Compound & Space group & Case & Method & Volume [Å³ per atom] & expt. \\
\hline
Nb3Te5Se & Cm & - & PET-OMat-S (machine-learned potential) & 25.4 & - \\
CoNi7Si4 & P-3m1 & - & revPBE & 11.2 & - \\
sphalerite (ZnS) & - & +2% uniaxial strain along [111] & Stillinger-Weber (force field) & 19.9 & unstrained ZnS (F-43m): volume = 19.78 Å³/atom (diffraction) \\
InGaScAlSe6 & #146 & - & SevenNet-0 (machine-learned potential) & 23.7 & - \\